DFT results

According to r²SCAN+rVV10, ZrSiSe in P4/nmm has a V/N of 18.5 Å³/atom. Measurements on it find a volume of 18.30 Å³/atom (diffraction).

At the PBEsol level, BiK3S3 in P213 shows a mass per unit volume of 3.42 g/cm3.

At the r²SCAN+rVV10 level, NaB3O5 in C2 shows a mass per unit volume of 2.47 g/cm3 and an E_coh of 6.32 eV/atom. Experimentally, (Na2O)0.25(B2O3)0.75 (alloy, amorphous) has a density of 2.266 g/cm³ (annealed glass, batch composition, Archimedes in kerosene).

At the r²SCAN level, Bi2Ti4O11 in C2/c shows a magnetic moment of 0.00 μB per atom.